First-principles data

formula & symmetry & system & method & remark & result & expt. \\
\hline
WS$_2$ & - & 2D sheet, 2L, θ = 180°, S-over-hollow registry & PBE+D3(BJ) & - & theoretical smallest direct gap 1.906 eV & - \\
InAlSbAs & P3m1 & 1 + 1 superlattice & MACE-MPA-0 (machine-learned potential) & - & volume 29.4 Å³ per atom & - \\
VSnS$_4$ & P2/m, monoclinic & - & r²SCAN & - & density of states within about 0.4 eV of the Fermi level 0.453 states/eV per atom; spin polarisation near the Fermi level 69.48 %; largest spin moment on one atom 1.197 μB & - \\
PbCl$_2$ & - & 2D sheet, two stacked monolayers, same orientation, chlorine above deeper-lying chlorine & rev-vdW-DF2 & - & lattice constant a 4.315 Å; mean distance to the nearest neighbour 2.920 Å; height between the outermost atoms 8.815 Å; spacing of the two layers' centres 5.766 Å & - \\
WGeSi & I4mm, tetragonal & - & LDA & - & density of states within about 0.4 eV of the Fermi level 0.219 states/eV per atom & - \\
WMoSeSTe$_2$ & P3m1, trigonal & 1:1 superlattice & rev-vdW-DF2 & - & hole mass (harmonic mean over directions) 1.101 m_e & - \\
Zn$_2$PBr & - & 2D sheet, 2L, parallel orientation, Br eclipsing Br & HSE06 & doubtful & electron affinity 3.80 eV & - \\
Mg$_6$SSe$_5$ & Cm, monoclinic & - & PET-MAD-S 1.6 (machine-learned potential) & - & elastic Debye temperature 270.5 K & - \\
AuCu3-type ThSn$_3$ & - & - & PET-OMat-S (machine-learned potential) & - & formation energy -0.46 eV per atom & - \\
MnFe$_2$Co & P$\bar{6}$m2, hexagonal & - & PBE & doubtful & formation energy 0.05 eV per atom & - \\
MoTe$_2$ & - & 2D sheet, 2L, θ = 180°, Te-over-hollow registry & LDA & - & ionization energy 5.16 eV & - \\
TiCo$_2$Al & P4/mmm, tetragonal & - & PBEsol & doubtful: it includes the strain energy of another functional's geometry & formation energy -0.56 eV per atom & TiCo2Al (Fm-3m): formation enthalpy -220 kJ/mol, or -0.57 eV/atom (powder, 298 K, high-temperature direct synthesis calorimetry) \\
InBPSb & P3m1, trigonal & - & PET-MAD-S 1.6 (machine-learned potential) & - & formation energy 0.03 eV per atom & - \\
BiSbSeTe2 & - & sheet, two layers, parallel, Te over Se & HSE03 & - & theoretical smallest direct gap 0.767 eV & - \\
Sc2AlGaN4 & P4/mmm & 1 + 1 superlattice & vdW-DF-cx & - & volume 10.4 Å³ per atom & - \\
ZrSnSi$_4$C$_2$Ge$_4$ & Pmm2, orthorhombic & 1:1 superlattice & TPSS & doubtful & density of states within about 0.4 eV of the Fermi level 0.321 states/eV per atom & - \\
BaSrTi$_2$O$_6$ & Pmma, orthorhombic & 2:2 superlattice & PBEsol & - & volume 12.1 Å³ per atom & - \\
CoNiGe$_4$ & P4/mmm, tetragonal & - & r²SCAN & doubtful: it includes the strain energy of another functional's geometry & formation energy -0.09 eV per atom & - \\
PtNiSe$_2$ & - & 2D sheet & rSCAN & doubtful: it includes the strain energy of another functional's geometry & formation energy -0.20 eV per atom & - \\
ScSbTe$_3$ & - & 2D sheet, bilayer, 180° twist, Te above subsurface Te & PBE+D3(BJ) & doubtful & ionization energy 3.40 eV & - \\
Ta$_4$Si$_3$Ge & Pmmm, orthorhombic & - & PBE & - & density of states within about 0.4 eV of the Fermi level 0.430 states/eV per atom & - \\
AlGaSb$_2$ & P3m1, trigonal & - & PBEsol & - & volume 28.8 Å³ per atom & - \\
Pb4GeCSn2 & P3m1 & 1 + 1 superlattice & rSCAN & doubtful: it includes the strain energy of another functional's geometry & formation energy 0.61 eV per atom & - \\
CrPCl & - & 2D sheet, parallel bilayer, P-on-Cl stacking & HSE06 & - & largest spin moment on one atom 2.882 μB & - \\